Computed values

Mo₃Ru₅ in P6̄m2 was studied in MS2 (remark: doubtful: it includes the strain energy of another functional's geometry), where its formation energy from the elements equals 0.07 eV/atom. Within evGW0@r²SCAN, MgHg₂ZnTe₄ in Pmm2 is found to have a calculated Eg of 1.19 eV. Within r²SCAN+rVV10, In2Ag2SnSb in P4mm is found to have a calculated Eg of 0.00 eV. Within PBEsol+DMFT, CMn₂ in P3̄m1 is found to have a largest local d moment surviving at long times in the paramagnet of 1.930 μB and a highest instantaneous on-site magnetic moment of the d electrons of 2.636 μB. Ba₂HfS₂Se₂ in I4/mmm (+2.4% (001) biaxial strain, out-of-plane dimension fixed) was studied in PET-OMat-S (machine-learned potential), where its energy difference ΔE with respect to the unstrained lattice equals 13.65 meV atom⁻¹ and its mean in-plane stress σ∥ (positive = tensile) equals 2.918 GPa. Within r²SCAN+SOC, Ba₂SrCaCu in P4/mmm is found to have a calculated Eg of 0.00 eV. Rh₂CuInB in P4/mmm was studied in GGA-PBEsol, where its ρλ figure of merit for basal-plane transport equals 21.99 10⁻¹⁶ Ω m², its ρ0λ along c equals 10.18 10⁻¹⁶ Ω m², its Poisson's ratio (Hill) equals 0.340, its vL (polycrystal) equals 5.409 km/s, its polycrystalline transverse sound velocity equals 2.664 km/s and its θD from the mean sound velocity equals 375.9 K. Within GGA-PBEsol, Ti₂SiGe in Amm2 is found to have a formation energy from the elements of -0.75 eV/atom. BaIr2Pd in R3m was studied in WC (remark: doubtful: it includes the strain energy of another functional's geometry), where its formation energy from the elements equals -0.10 eV/atom. Ba3In2O6 in I4/mmm (+4.5% shear strain between [110] and [001]) was studied in r²SCAN (remark: without LO-TO splitting), where its highest Γ-point phonon frequency equals 568 cm-1. Within GGA-PBEsol, TiV₅C₃ in R3 is found to have a V/N of 10.9 Å³ per atom. Mg₂Ag₄Si₂Se₅S₃ in P1 was studied in GGA-PBEsol (remark: doubtful), where its orientationally averaged electronic relative permittivity εr,∞ equals 6.870 and its n_avg (long-wavelength limit, mean over directions) equals 2.621. Al₃P₂As in P4̄m2 was studied in HSE, where its calculated Eg equals 2.13 eV. Within EAM (force field), NiCu2 in I4/mmm (on the lattice of NiAu2) (remark: without LO-TO splitting) is found to have a highest Γ-point phonon frequency of 171 cm-1. Ta3In in Pm-3n (at 6 GPa) was studied in GGA-PBEsol (remark: without LO-TO splitting), where its highest Γ-point phonon frequency equals 221 cm-1. Within GGA-PBEsol, hexagonal BaBr2 in P-62m (+3% uniaxial strain along [1-100]) is found to have a lowest zone-centre optic mode frequency (negative when imaginary) of 38.97 cm-1, an orientationally averaged electronic relative permittivity εr,∞ of 3.873 and a n_avg (long-wavelength limit, mean over directions) of 1.968. As measured, unstrained BaBr2 (Pnma) has a refractive index of 1.75 (single value). InGa3Al2P6 in P3m1 was studied in GGA-PBEsol, where its polycrystalline transverse sound velocity equals 3.467 km/s and its θD from the mean sound velocity equals 415.9 K. TaV4Mo3 in P4/mmm was studied in r²SCAN, where its V/N equals 14.6 Å³ per atom. β-TaNO ((001) in-plane biaxial strain of -2%) was studied in r²SCAN, where its length of lattice vector a equals 4.871 Å, its b-axis lattice constant equals 4.934 Å, its unit-cell edge length c equals 5.252 Å, its density equals 11.23 g/cm^3, its mean nearest-neighbour distance equals 1.992 Å and its minimum first-shell distance around Ta equals 1.974 Å. As measured, TaNO (baddeleyite (monoclinic), P21/c) has a = 4.967, b = 5.035, c = 5.183 Å (300 K, powder XRD, on the paper's own axes). Ag2Ga2SeSTe2 in C2 (-0.5% biaxial strain in the (001) plane) was studied in HSE, where its calculated lowest direct band-gap energy E_dir equals 1.471 eV, its energy difference ΔE with respect to the unstrained lattice equals 0.302 meV atom⁻¹ and its mean in-plane stress σ∥ (positive = tensile) equals -0.364 GPa. BaMgZn2 in Fm-3m was studied in HSE, where its density of states within about 0.2 eV of the Fermi energy equals 0.648 states/eV per atom and its Fermi-surface average of vF equals 4.318 10⁵ m/s. KAgO₂ in Pmmm was studied in r²SCAN0, where its calculated Eg equals 3.31 eV. Within HSE, MgZn₂Se₂Te in Imm2 is found to have a calculated Eg of 2.15 eV. HfO₂ in P4₂/nmc was studied in r²SCAN, where its highest zone-center phonon frequency of the computed cell equals 675.9 cm-1. AsSbSeTe2 in C2/m was studied in HSE12s, where its calculated Eg equals 0.47 eV. Within r²SCAN, In5P3As2 in I-4m2 is found to have a lowest zone-centre optic mode frequency (negative when imaginary) of 47.00 cm-1, an average κL at 300 K of 34.46 W/m-K, a κL perpendicular to c at 300 K of 38.34 W/m-K and an orientation-averaged phonon thermal conductivity at 300 K for isotopically pure material of 34.56 W/m-K. MnAuNi in I4mm was studied in GGA-PBEsol (remark: not the ground state; without LO-TO splitting), where its highest Γ-point phonon frequency equals 232 cm-1. FeAu2Sb in I4/mmm was studied in SevenNet-l3i5 (machine-learned potential) (remark: not the ground state; doubtful: it relaxed to a cell whose proportions differ from the given one's by over 8%), where its formation energy from the elements equals 0.25 eV/atom. Within PET-OMat-S (machine-learned potential), Sn₂PbSi in P3m1 is found to have a formation energy from the elements of 0.21 eV/atom. scheelite-type HfSiO₄ ((110) in-plane biaxial strain of -2.4%) was studied in HSE12s, where its calculated Eg equals 6.99 eV. In experiments on unstrained HfSiO4 (amorphous), the band gap is 6.0 eV. TaRu₅Si₄ in P4/mmm (P = 8 GPa) was studied in GGA-PBEsol (remark: without LO-TO splitting), where its highest Γ-point phonon frequency equals 478 cm-1. Ga₄SiGe₃P₄ in Cm was studied in PET-MAD-S 1.6 (machine-learned potential), where its V/N equals 20.9 Å³ per atom.